Simulation summary

[DFT (PBE)] TaNbO5 (P1, triclinic), substitutional Mo impurity at the Nb site, 1 in every 4 substituted (remark: doubtful): net spin magnetisation per cell = 1 μB
[DFT (PBEsol)] CaPd2As2 (I4/mmm), (100) surface, 6.4 Å film (remark: doubtful): vacuum work function = 4.07 eV
[DFT (PBEsol)] Cs2TiCl6 (Fm-3m), S substituting for Cl, 1 in 24: net spin magnetisation per cell = 1 μB, maximum spin magnetic moment on a single atom = 0.442 μB
[SevenNet-l3i5 (machine-learned potential)] hexagonal diamond Sn (0001) surface (P6_3/mmc, hexagonal), H-capped slab of thickness 3.8 Å: surface energy γ relative to the bulk crystal and gas-phase H2 = 0.598 J m-2
[PBEsol+D3(BJ)] Cu (Fm-3m), (001) surface, 10.9 Å film (remark: doubtful: it includes the strain energy of another functional's geometry): surface energy per unit area = 2.96 J m-2; vs experiment: Cu (Fm-3m): mean surface energy = 1.7 J/m² (approximate, solid-vapour)
[DFT (PBE)] Li2Be2GeS (P4mm, tetragonal), neutral vacant Ge site, periodic cell with 24 atoms: average outward relaxation of the first-neighbor shell around the defect = -0.178 angstrom, displacement d_max of the most displaced host atom = 0.187 angstrom
[DFT-LDA] Sn4S7Se (P1), neutral S vacancy (site 3 of 7), 24-atom cell, from the pure elements: formation enthalpy = 1.82 eV
[DFT-LDA] beta-Ge3N4 (0001) surface, 6.2 Å thick: calculated bandgap = 0.98 eV
[DFT-LDA] wurtzite GaSb (11-20) surface, 8.5 Å thick: valence band maximum below the vacuum level = 4.96 eV; vs experiment: GaSb (F-43m): ionisation energy = 4.76 eV
[DFT (PBEsol)] Mg4SnGeSi2N8 (P1, triclinic): static k value = 9.3
[DFT (PBEsol)] orthorhombic ZnSiN2 (Pna21), (100) surface, 7.9 Å film: electron affinity = 3.56 eV
[r2SCAN meta-GGA] Cd3S2Te (C2/m, monoclinic): lattice parameter along the a axis = 17.56 angstrom, lattice parameter b = 3.991 angstrom, c lattice constant = 8.105 angstrom, ρ_calc = 6.344 g/cc, mean nearest-neighbour distance = 2.715 angstrom, cell angle beta (conventional cell) = 102.9 degrees
[revPBE+D3(BJ)] CaZn2As2 (10-11) surface (P-3m1, trigonal), 9.7 Å thick: surface energy per unit area = 1.39 J m-2
[DFT (PBEsol)] NiS (P-3m1, trigonal), neutral vacant Ni site, periodic cell with 36 atoms: near-Fermi-level density of states (DOS, window half-width ≈ 0.4 eV) = 0.753 states/eV per atom
[DFT-LDA] zinc-blende Si0.5Ge0.5 (F-43m, cubic): Voigt–Reuss–Hill shear modulus = 57.66 GPa, Young's modulus (Voigt–Reuss–Hill average) = 139.8 GPa, mixing energy relative to Si and Ge in the Fd-3m structure = 15.69 meV/atom, polycrystalline Poisson's ratio ν (Hill average) = 0.212, polycrystalline longitudinal sound velocity = 6.323 km/s, transverse elastic wave velocity in the polycrystal = 3.821 km/s
[DFT (PBE)] Hg4SnGeSe8 (C2, monoclinic), neutral Ge on the Se site (site 1 of 4), 28-atom cell, μ_i = μ_i(pure element): formation enthalpy = 1.18 eV
[AM05] InCu2Sb (11-20) surface (P-6m2, hexagonal), 12.6 Å thick: near-Fermi-level density of states (DOS, window half-width ≈ 0.2 eV) = 0.362 states/eV per atom
[DFT-LDA] BaSi6 (Cmcm): ρ_calc = 3.752 g/cc, mean nearest-neighbour distance = 2.499 angstrom, lattice parameter along the a axis = 4.454 angstrom, lattice parameter b = 10.29 angstrom, c lattice constant = 11.82 angstrom, Ba–neighbour distance averaged over the 18 closest atoms = 3.407 angstrom; vs experiment: a = 4.485, b = 10.375, c = 11.969 Å (X-ray powder diffraction, on the paper's own axes)
[B3LYP] ZrSiGeO6 (P2, monoclinic) (remark: doubtful: it includes the strain energy of another functional's geometry): E_mix (ref. ZrSi2O6 and ZrGe2O6, both C222) = 3.832 meV/atom
[DFT (PBE)] α-Fe (111) surface, 6.6 Å thick: mean nearest-neighbour distance = 2.399 angstrom, separation of the film's two opposite outermost atomic planes = 5.611 angstrom, minimum interatomic distance = 2.389 angstrom
[DFT (PBEsol)] InCu3O2 (0001) surface (R-3m, rhombohedral), 9.7 Å thick: surface energy per unit area = 0.17 J m-2
[MACE-MPA-0 (machine-learned potential)] ordered RuGe0.25Si0.75 (R3, rhombohedral): C44 = 97.08 GPa, polycrystalline Poisson's ratio ν (Hill average) = 0.240
[vdW-DF] SrCu2Sb2 (P4/nmm), (100) surface, 9.2 Å film: near-Fermi-level density of states (DOS, window half-width ≈ 0.2 eV) = 0.480 states/eV per atom
[DFT (PBEsol)] zinc-blende FeN (F-43m), (110) surface, 22.1 Å film (remark: doubtful): mean nearest-neighbour distance = 1.790 angstrom, separation of the film's two opposite outermost atomic planes = 20.79 angstrom, minimum interatomic distance = 1.725 angstrom
[DFT (PBEsol)] Ba2LaCu2TaO8 (P4/mmm, tetragonal), neutral vacant Ba site, periodic cell with 28 atoms: average outward relaxation of the first-neighbor shell around the defect = 0.049 angstrom, displacement d_max of the most displaced host atom = 0.206 angstrom
[DFT (PBE)] FeB-type TiSi (Pnma), neutral B interstitial, 32-atom cell, Si-rich: formation enthalpy = 1.37 eV
[r2SCAN meta-GGA] Ta2TiC3 (001) surface (Immm, orthorhombic), 18.7 Å thick: mean nearest-neighbour distance = 2.172 angstrom, separation of the film's two opposite outermost atomic planes = 17.18 angstrom, minimum interatomic distance = 2.081 angstrom
[PBE+D3(BJ)] Zn4GeSiO8 (I-4, tetragonal), neutral Cu interstitial, 28-atom cell, μ_i = μ_i(pure element) (remark: doubtful: it includes the strain energy of another functional's geometry): formation enthalpy = 3.85 eV
[DFT-LDA] LaNi2Ge2 (100) surface (I4/mmm, tetragonal), 6.2 Å thick: vacuum work function = 4.03 eV
[PBEsol+D3] ordered Sb2Se0.5Te2.5 (P2/m, monoclinic), substitutional Cl impurity at the Se site, 1 in every 4 substituted: calculated electronic gap between occupied and empty levels = 0.000 eV
[DFT (PBEsol)] ordered Ta0.5Nb0.5N (P-3m1, trigonal), neutral vacant Ta site, periodic cell with 32 atoms: average outward relaxation of the first-neighbor shell around the defect = 0.041 angstrom, displacement d_max of the most displaced host atom = 0.073 angstrom
[PBE+D3(BJ)] InGaSeTe (R3m, rhombohedral): average volume per atom = 29.4 Å3/atom